O6 Pb1 Sr2 Zr1 in Fm3̄m, No. 225 by MACE-MPA-0 (machine-learned potential) → isotropic shear modulus μ (Hill approximation) 65.93 GPa, Hill Young's modulus E_H 170.7 GPa, second-order elastic constant C11 259.1 GPa, second-order elastic constant C12 78.17 GPa, second-order elastic constant C44 53.26 GPa, ν (Hill average) 0.294
ScAgOS in I-4m2 by DFT (PBE) → mean atomic volume 16.4 Å3/atom
Cd3B2Sn3C2 in P-6m2, +1.6% biaxial strain in the (0001) plane, other dimensions held by DFT (PBE) (remark: doubtful) → density of electronic states g(E) within roughly 0.2 eV on either side of the Fermi level 0.240 states/eV per atom, strain energy 5.757 meV per atom
O4 Sn1 Zn2 in Pbam, No. 55 by RPBE → calculated bandgap energy 1.00 eV
Sn in P6₃/mmc, No. 194, +1.6% (112̄0) biaxial strain by DFT (PBEsol) → cell length a 4.663 angstrom, unit cell dimension c 15.34 angstrom, calculated density 5.535 g/cm³, avg. NN distance r_NN 2.842 angstrom, minimum first-shell distance around Sn 2.842 angstrom, maximum distance from Sn to its first-shell neighbors 2.875 angstrom; vs lab value: unstrained Sn (white tin, I41/amd): density 7.3 g/cm³ (293 K)
TiMoCu2 in P4mm by MACE-MPA-0 (machine-learned potential) → mean atomic volume 14.0 Å3/atom
N2 O1 Ti2 in Cmc2₁, No. 36 by PBE+rVV10L → mean atomic volume 16.5 Å3/atom
Hg1 S5 Te1 Zn5 in P3m1, No. 156 by DFT (PBE) → E_form -0.59 eV per atom
O7 Ru1 Sr3 Ti1 in I4mm, No. 107, -4.5% equibiaxial strain in (110), other strain components zero by DFT (PBEsol) → avg. NN distance r_NN 2.024 angstrom, minimum first-shell distance around O 1.890 angstrom, maximum distance from O to its first-shell neighbors 1.970 angstrom
Ir1 O2 in P4₂/mnm, No. 136, -2% uniaxial strain parallel to [001] by SCAN → mean atomic volume 10.5 Å3/atom; vs lab value: unstrained Ir1 O2 (P42/mnm): volume 10.68 Å³/atom (diffraction)
Al2PSb in R3m by DFT (PBE) → calculated density 3.401 g/cm³, avg. NN distance r_NN 2.468 angstrom, cell length a 4.140 angstrom, unit cell dimension c 20.40 angstrom, Al-site bond length averaged over the 4 nearest neighbours 2.544 angstrom
I1 P1 Pb1 Sr1 in R3m, No. 160 by optB88-vdW → hole effective mass m_h* harmonically averaged over directions 0.817 mₑ